Simulation summary

hexagonal GST124, freestanding sheet, 2 layers
functional: HSE
theoretical smallest direct gap: 0.671 eV

GeSi2 [C2/c]
functional: HSE06@PBE
theoretical smallest direct gap: 1.038 eV

BiSb (bismuth antimonide) [No. 160], (11-20) facet, 8.9 Å film
functional: HSE
theoretical smallest direct gap: 0.618 eV

AsSbI6 [R3], sheet, 2 layers
functional: r2SCAN+rVV10
theoretical smallest direct gap: 2.207 eV

AlTaO4 [C2/m], (100) surface, 5.8 Å film
functional: HSE06@PBE
theoretical smallest direct gap: 6.344 eV

(110)-oriented chalcopyrite zinc silicon phosphide surface [No. 122], 9.6 Å film
functional: HSE06@PBE
theoretical smallest direct gap: 1.799 eV
observed: bulk ZnSiP2 (chalcopyrite, I-42d): smallest direct gap 2.98 eV (A transition, pseudodirect material)

Bi2O2Te [I4/mmm], (100) surface, 7.9 Å film
functional: LDA
theoretical smallest direct gap: 1.086 eV

AlBCO [No. 156]
functional: PBE0@PBE
theoretical smallest direct gap: 3.618 eV

In3Ga2As5 [Cm], (010) surface, 4.2 Å film
functional: GGA-PBE
theoretical smallest direct gap: 1.650 eV

Bi2O2Se (bismuth oxyselenide) [No. 139], (101) facet, 11.1 Å film
functional: HSE06@PBE
theoretical smallest direct gap: 2.200 eV

(100)-oriented ordered Si0.5Ge0.5O2 surface [No. 4], 8.8 Å film
functional: GGA-PBEsol
theoretical smallest direct gap: 1.190 eV

ordered W0.5Mo0.5O3 [No. 38], freestanding sheet, 2 layers
functional: r2SCAN+rVV10
remark: doubtful: the gap is so narrow that the bands may be crossed or inverted
theoretical smallest direct gap: 0.842 eV

(11-20)-oriented HfSiC2 surface [No. 160], 9.9 Å film
functional: r²SCAN
theoretical smallest direct gap: 1.134 eV

MgO [Fm-3m], (110) surface, 4.5 Å film
functional: HSE03
theoretical smallest direct gap: 2.326 eV
observed: bulk MgO (Fm-3m): band gap 7.8 eV

(001)-oriented GaLuO3 surface [No. 12], 6.0 Å film
functional: HSE
theoretical smallest direct gap: 3.575 eV

(110)-oriented TiSnO4 surface [No. 109], 4.7 Å film
functional: GGA-PBE
theoretical smallest direct gap: 2.482 eV